EuIrGe₂ in Cmcm; DFT (r2SCAN); shear modulus: 31.1 GPa; Young's modulus: 84.5 GPa; Poisson ratio: 0.36; density: 9.91 g/cm³; hydrostatic bulk modulus: 97.9 GPa; universal anisotropy index: 0.47
La₃NiSn₇ in Amm2; DFT (r2SCAN); shear modulus: 35.2 GPa; Young's modulus: 89.1 GPa; Poisson ratio: 0.27; density: 7.36 g/cm³; hydrostatic bulk modulus: 62.9 GPa; universal anisotropy index: 0.20
Sn5As4P in I4/mmm; DFT (r2SCAN); shear modulus: 43.8 GPa; Young's modulus: 110 GPa; Poisson ratio: 0.25; density: 6.59 g/cm³; hydrostatic bulk modulus: 73.5 GPa; universal anisotropy index: 0.55
Sc₄Co₂Pd in R-3m; DFT (r2SCAN); shear modulus: 41.2 GPa; Young's modulus: 106 GPa; Poisson ratio: 0.29; density: 5.39 g/cm³; hydrostatic bulk modulus: 83.0 GPa; universal anisotropy index: 1.0
MgCrF4 in C2/c; r2SCAN+U; shear modulus: 36.3 GPa; Young's modulus: 91.2 GPa; Poisson ratio: 0.26; density: 3.56 g/cm³; hydrostatic bulk modulus: 53.0 GPa; universal anisotropy index: 1.4
Ho₂Si₄CN₆ in P2₁/c; DFT (r2SCAN); shear modulus: 110 GPa; Young's modulus: 275 GPa; Poisson ratio: 0.25; density: 5.94 g/cm³; hydrostatic bulk modulus: 177 GPa; universal anisotropy index: 0.26; vs measured: bulk modulus = 162 GPa (nitridocarbidosilicate, powder, high-pressure experiment)
Ti5Ir3 in P4/mmm; DFT (r2SCAN); shear modulus: 75.6 GPa; Young's modulus: 202 GPa; Poisson ratio: 0.33; density: 11.2 g/cm³; hydrostatic bulk modulus: 200 GPa; universal anisotropy index: 1.4
Ca₄SbAsO in I4mm; DFT (r2SCAN); shear modulus: 39.0 GPa; Young's modulus: 94.4 GPa; Poisson ratio: 0.21; density: 3.64 g/cm³; hydrostatic bulk modulus: 53.5 GPa; universal anisotropy index: 0.10
Ba₂Zn₂SnAs₄ in C2/m; r2SCAN+rVV10; shear modulus: 30.3 GPa; Young's modulus: 76.5 GPa; Poisson ratio: 0.26; density: 6.00 g/cm³; hydrostatic bulk modulus: 53.4 GPa; universal anisotropy index: 0.55
Sc3ZrO6 in P21/m; DFT (r2SCAN); shear modulus: 94.8 GPa; Young's modulus: 246 GPa; Poisson ratio: 0.30; density: 4.83 g/cm³; hydrostatic bulk modulus: 200 GPa; universal anisotropy index: 0.28
Mg₂PtCu₃ in R-3m; DFT (r2SCAN); shear modulus: 56.7 GPa; Young's modulus: 148 GPa; Poisson ratio: 0.30; density: 8.20 g/cm³; hydrostatic bulk modulus: 124 GPa; universal anisotropy index: 0.42
ZnIn₂CrO₆ in P1; r2SCAN+U; shear modulus: 62.0 GPa; Young's modulus: 164 GPa; Poisson ratio: 0.32; density: 6.54 g/cm³; hydrostatic bulk modulus: 142 GPa; universal anisotropy index: 0.87
bismuth oxysulphide in Pnnm; DFT (r2SCAN); shear modulus: 30.1 GPa; Young's modulus: 76.9 GPa; Poisson ratio: 0.28; density: 8.87 g/cm³; hydrostatic bulk modulus: 54.1 GPa; universal anisotropy index: 0.97
TaAuZn in P4/nmm; DFT (r2SCAN); shear modulus: 45.6 GPa; Young's modulus: 125 GPa; Poisson ratio: 0.37; density: 15 g/cm³; hydrostatic bulk modulus: 158 GPa; universal anisotropy index: 0.74
Sr₂Ti₂SbAsOF₂ in I4mm; DFT (r2SCAN); shear modulus: 45.2 GPa; Young's modulus: 113 GPa; Poisson ratio: 0.25; density: 5.14 g/cm³; hydrostatic bulk modulus: 71.5 GPa; universal anisotropy index: 0.41
BaSrTi2N4 in P4mm; DFT (r2SCAN); shear modulus: 52.5 GPa; Young's modulus: 137 GPa; Poisson ratio: 0.31; density: 5.12 g/cm³; hydrostatic bulk modulus: 113 GPa; universal anisotropy index: 2.0
In₅S₅Br in Pmn2₁; DFT (r2SCAN); shear modulus: 19.0 GPa; Young's modulus: 48.7 GPa; Poisson ratio: 0.28; density: 4.94 g/cm³; hydrostatic bulk modulus: 35.3 GPa; universal anisotropy index: 0.73
hafnium tungstate in P2₁3; DFT (r2SCAN); shear modulus: 34.4 GPa; Young's modulus: 92.8 GPa; Poisson ratio: 0.35; density: 5.81 g/cm³; hydrostatic bulk modulus: 103 GPa; universal anisotropy index: 0.19; vs measured: bulk modulus = 69 GPa (α, 298 K)
YPt4In4 in P63/mmc; DFT (r2SCAN); shear modulus: 46.2 GPa; Young's modulus: 124 GPa; Poisson ratio: 0.34; density: 12.2 g/cm³; hydrostatic bulk modulus: 132 GPa; universal anisotropy index: 0.20
Ca₂MnN₃ in C2/c; DFT (r2SCAN); shear modulus: 48.2 GPa; Young's modulus: 125 GPa; Poisson ratio: 0.29; density: 3.65 g/cm³; hydrostatic bulk modulus: 97.0 GPa; universal anisotropy index: 1.5
Sc₂FeGeSi in C2/m; DFT (r2SCAN); shear modulus: 73.3 GPa; Young's modulus: 179 GPa; Poisson ratio: 0.22; density: 4.86 g/cm³; hydrostatic bulk modulus: 106 GPa; universal anisotropy index: 0.06
Ca₆N₂Se₃ in R-3c; DFT (r2SCAN); shear modulus: 40.1 GPa; Young's modulus: 97.4 GPa; Poisson ratio: 0.21; density: 3.50 g/cm³; hydrostatic bulk modulus: 56.4 GPa; universal anisotropy index: 0.26
YRh₂Ge₂ in I4/mmm; DFT (r2SCAN); shear modulus: 71.6 GPa; Young's modulus: 184 GPa; Poisson ratio: 0.29; density: 8.40 g/cm³; hydrostatic bulk modulus: 145 GPa; universal anisotropy index: 0.17
Sr₂Ni₄Ga₃Sn in P-4m2; DFT (r2SCAN); shear modulus: 31.3 GPa; Young's modulus: 83.6 GPa; Poisson ratio: 0.34; density: 6.68 g/cm³; hydrostatic bulk modulus: 85.0 GPa; universal anisotropy index: 0.43